DFT results

Calculations on the (11-20) surface of PdNiAl3 in P3m1 (8.1 Å film) with DFT-PBE yield a work function of 4.42 eV.
Calculations on a neutral P vacancy (next to 6 Nb) in hexagonal Nb₂TaP₃ in P6̄m2 (24-atom supercell, elemental reference states) with DFT-PBE yield a formation energy of 4.11 eV.
In experiments on the (0001) surface of Ti (P63/mmc), the work function is 4.45 eV (hcp, (0001) face). With DFT-r2SCAN, we obtain for the (0001) face of hexagonal close-packed Ti (18.6 Å thick layer) a work function of 4.55 eV.
Calculations on monoclinic Sb₂AsS₂ in C2/m with PBE+D3(BJ) yield a density of states within about 0.4 eV of the Fermi level of 0.048 states/eV per atom.
Calculations on orthorhombic NiPtSi₂ in Pmn2₁ with DFT-PBE yield a volume of 13.9 Å³/atom.
Calculations on orthorhombic Pt₄Pd₂Ge₃ in Amm2 with DFT-PBE yield a volume of 15.8 Å³/atom.
With DFT-r2SCAN, we obtain for the (101̄0) face of 2H-GaSb (3.8 Å thick layer) a surface energy of 0.42 J/m2.
With PBE+D3(BJ), we obtain for a sheet of 3R-MoSSe in R3m (4 layers) (remark: doubtful: the gap is so narrow that the bands may be crossed or inverted) a calculated smallest direct gap of 0.290 eV.
Experiment gives BN (hexagonal (layered), P63/mmc) a smallest direct gap of 6.42 eV (film, 300 K, photocurrent excitation spectroscopy). Calculations on the (101̄0) face of w-BN in P6₃mc (6.6 Å thick layer) with DFT-PBE yield a calculated smallest direct gap of 4.626 eV.
With PET-OMAD-S (machine-learned potential), we obtain for the (110) face of cubic GaN (8.0 Å thick layer) a surface energy of 1.89 J/m2.
With revTPSS, we obtain for a neutral P vacancy in cubic Si₃P₄ in I4̄3d (28 atoms/cell) (remark: doubtful: the average over energy may be far from the value at the Fermi level itself, and can even change the other way) a density of states within about 0.4 eV of the Fermi level of 0.291 states/eV per atom.
Calculations on the (11-20) surface of trigonal BaSi2 in P-3m1 (10.2 Å film) with DFT-r2SCAN (remark: doubtful: it includes the strain energy of another functional's geometry) yield a surface energy of 0.48 J/m2.